First-principles data

Compound & Symmetry & Case & Method & Cell volume per atom [Å3/atom] & lab value \\
\hline
Pt2Ga2Te5 & Pm & - & r²SCAN+rVV10 & 28 & - \\
AuGaHfO3 & R-3, No. 148 & - & r2SCAN & 17 & - \\
YMg3N3 & R3m & - & r2SCAN & 13 & - \\
TiCrGe & Pnma, No. 62 & - & r2SCAN & 15 & - \\
LiFe4N4 & P2_1/m, No. 11 & - & r2SCAN & 11 & - \\
strontium dicarbide (SrC2) & Pa-3, No. 205 & - & PBEsol & 19 & SrC2 (I4/mmm): volume = 19.09 Å³/atom (diffraction) \\
ScGe3N5 & P2_1/m, No. 11 & - & r2SCAN & 13 & - \\
SrPdSc2O6 & P63/mcm & - & r2SCAN & 15 & - \\
Ca2YP & P4/nmm, No. 129 & - & r2SCAN & 33 & - \\
MoSe & Pmm2, No. 25 & spin-restricted & r²SCAN+rVV10 & 20 & - \\
FeScSe3 & Cmme, No. 67 & - & r²SCAN+rVV10 & 23 & - \\
Sc9O3N7 & Cm, No. 8 & - & r2SCAN & 12 & - \\